Computed values

- RbBa3(N3)Te3 (space group P2_1/c): HSE06 theoretical E_gap 2.5 eV
- SiC: 4H-SiC with 4 C and 1 H added, structure 5d3fd5: our DFT code (PBEsol) energy relative to the starting structure -0.33 eV
- thorium nitride bromide (space group P4/nmm): r2SCAN+rVV10 theoretical smallest valence-to-conduction band separation at the same k-point 3.03 eV
- Si(111) terminated with 2/3 CH3 and 1/3 I under −3% strain: PBEsol grafting energy 0.00835 eV per site
- HoOF (space group F-43m): r²SCAN (remark: 4f moments left out) net magnetization 0.0 μ_B/atom
- Mg2Zn2Se3Te on In2PAs at −0.3% strain, cation first, with As–Zn pairs: our DFT code (LDA) (remark: positive if it keeps its carrier in the second material) ΔEc 0.407 eV
- calcium metaborate(I): DD-r2SCANH theoretical E_gap 9.2 eV
- CsScS2 (space group R-3m): HSE06 theoretical smallest valence-to-conduction band separation at the same k-point 3.46 eV
- LiPt2Al(110) surface (space group Fm-3m): r2SCAN+rVV10 electron work function 4.5 eV
- wz-AlGaN2 (thickness t = 20 µm, doping N = 2.8 × 10¹⁶ cm⁻³): VASP (mBJ) breakdown voltage 3070 V, peak electric field at breakdown 5.97 MV/cm, log10 of the tunneling current density at breakdown -5.62 A/cm², electron drift velocity at the onset of breakdown 0.659 10⁷ cm/s
- BaAg2Sn2 (space group I4/mmm), (112) surface: PBE electron work function 3.8 eV
- Zr2Nb2Pb2C3 (space group P-3m1), spin-unpolarized: r2SCAN+rVV10 atomic volume 17 Å^3/atom
- Ca2Ir2I (space group P-6m2): r²SCAN atomic volume 27 Å^3/atom
- HF/trifluoroacetic acid at 160 °C and 1500 Pa: B3LYP-D3(BJ) (remark: the pressure is the additive's, beside 1,000 Pa of HF) saddle-point energy on oxide with the helper molecule 0.26 eV
- ErAu2 (space group I4/mmm): r²SCAN elongation of the equilibrium morphology 1.19, flatness of the Wulff construction 1, largest {hkl} Wulff area fraction 33 %, average surface energy of the equilibrium crystal shape 1.24 J/m², energy of formation of a 5 nm nanocrystal -0.766 eV per atom, sphericity of the Wulff shape 0.93
- Si: silicon with 2 N and 1 H added, in charge state +1, structure 016200: r²SCAN energy relative to the starting structure -1.25 eV
- CaPd3 (space group P63/mmc): r²SCAN ΔEf -0.5 eV per atom
- C15 CaIr2 (space group Fd-3m): r²SCAN ΔEf -0.5 eV per atom
- RbMgGaF6 (space group F-43m): r²SCAN net magnetization 0.0 μ_B/atom
- Bi(IO3)2Cl (space group P-1): vdW-DF3-opt2 calculated density 4.80 g/cm³
- Y2Be2SiO7 (space group P2_1): LDA atomic volume 10 Å^3/atom [experiment: Y2Be2SiO7 (P-421m): volume = 10.50 Å³/atom (diffraction)]
- Zn3In2Se6 (space group R3): r2SCAN+rVV10 atomic volume 25 Å^3/atom
- Y2IrAu2(001) surface (space group I4/mmm): r2SCAN+rVV10 surface energy γ 1.5 J/m²
- TlBiO2(NO3)2 (space group P2/c): r2SCAN+rVV10 ΔEf -0.7 eV per atom
- Zr2Ga3Sn (space group Pmma): r²SCAN net magnetization 0.0 μ_B/atom
- WIr2 (space group P21/m): LDA net magnetization 0.0 μ_B/atom
- Sc2Cu2In (space group P4/mbm): r²SCAN net magnetization 0.0 μ_B/atom
- CrBe (space group P4/mmm): PBE net magnetization 0.0 μ_B/atom
- Li2Mg2AlP3 (space group Imm2): r²SCAN calculated density 2.03 g/cm³, E_hull (compound itself excluded from the hull) 27 meV per atom, cohesive energy 3.38 eV per atom
- lead uranate (space group R-3m): r²SCAN ΔEf -2.7 eV per atom
- niobium oxydibromide (space group C2): r2SCAN+D4 net magnetization 0.0 μ_B/atom
- TbIn(PO4)2 (space group I-4m2): r²SCAN ΔEf -2.8 eV per atom